We ran DFT (PBE) on a Bi atom occupying a Ge lattice site (BiGe) in tetragonal LaCo2Ge2 (No. 139) (25% Bi substitution) and found that its density of states within about 0.4 eV of the Fermi level is 0.820 states/eV per atom, its spin polarisation near the Fermi level is -5.10 %, its net spin moment of the cell is 3.333 μB and its largest spin moment on one atom is 0.798 μB.
We ran DFT (PBE) on a neutral Ge-on-Si antisite in SiGe (P-3m1) (36-atom cell, Si-rich) (remark: doubtful) and found that its formation energy is -0.09 eV.
When O substituting for N (site 5 of 6) in AlBN2 (Cm) (1 in 18) is calculated with rev-vdW-DF2, the computed widest gap near the Fermi level is 1.233 eV and the computed gap between filled and empty levels is 0.000 eV.
When Hf substituting for Ta in TiTaSi2 (P-6m2) (1 in 9) is calculated with DFT (r2SCAN), the lattice constant a is 2.931 Å, the lattice constant c is 8.305 Å, the mean distance from the doped site to its 12 nearest neighbours is 2.843 Å and the change in volume per atom is 0.673 %.
We ran DFT (r2SCAN) on the (010) surface of Sr3P4 (Fdd2) (8.6 Å film) and found that its mean distance to the nearest neighbour is 2.580 Å, its distance between the film's outermost nuclei is 7.071 Å and its shortest distance between two atoms is 2.218 Å.
We ran hybrid DFT (HSE06) on NaCl-type SnSe(0 0 1) surface (12.0 Å thick layer) and found that its electron affinity is 3.39 eV. Measurements on SnSe (orthorhombic (GeS-type, Pnma)) find an electron affinity of 4.03 eV ((100) face, photoemission plus optical absorption).
When a neutral vacancy on the Au sublattice (VAu) (next to 2 Ag and 10 Au) in cubic AgAu7 (No. 225) (calculated in a cell of 32 atoms) is calculated with r2SCAN+D3(BJ), the density of states within about 0.4 eV of the Fermi level is 0.257 states/eV per atom.
We ran DFT (PBEsol) on a neutral In vacancy in Y2ScInN4 (R3m) (32-atom cell) and found that its mean outward shift of the defect site's first shell of neighbours is 0.118 Å and its largest shift of a host atom is 0.124 Å.
When neutral O at an interstitial site (O_i) in cubic Ti4C3N (No. 221) (32-atom supercell, elemental reference states) is calculated with DFT (PBE) (remark: doubtful: it includes the strain energy of another functional's geometry), the formation energy is 2.69 eV.
We ran DFT (PBEsol) on A15 Ta3Au (remark: doubtful) and found that its density of states within about 0.4 eV of the Fermi level is 1.083 states/eV per atom.
When monoclinic WMo(1 0 0) surface (No. 12) (4.4 Å thick layer) is calculated with vdW-DF-cx, the work function is 4.26 eV.
We ran DFT (PBE) on monoclinic CsRb3Se6 (No. 8) and found that its hole mass (harmonic mean over directions) is 2.123 m_e and its energy of mixing from Rb2Se3 and Cs2Se3 in the Cmc21 structure is -0.362 meV/atom.
When cooperite (PtS) is calculated with vdW-DF2, the volume is 21.0 Å³ per atom. Experiment gives it a volume of 18.36 Å³/atom (diffraction).
We ran DFT (PBE) on trigonal TaSiC2 (No. 156) (+1.5% biaxial strain in the (0001) plane, indexed on the ordered cell) and found that its density of states within about 0.4 eV of the Fermi level is 0.245 states/eV per atom.
We ran DFT (PBEsol) on neutral Sb on the Ga site (SbGa) (site 2 of 4) in triclinic Ga4Al2P5Sb (No. 1) (calculated in a cell of 24 atoms) and found that its mean outward shift of the defect site's first shell of neighbours is 0.216 Å and its largest shift of a host atom is 0.441 Å.
When monoclinic IrTe2 (No. 12) is calculated with DFT (r2SCAN), the mean distance from Te to its 3 nearest neighbours is 2.671 Å.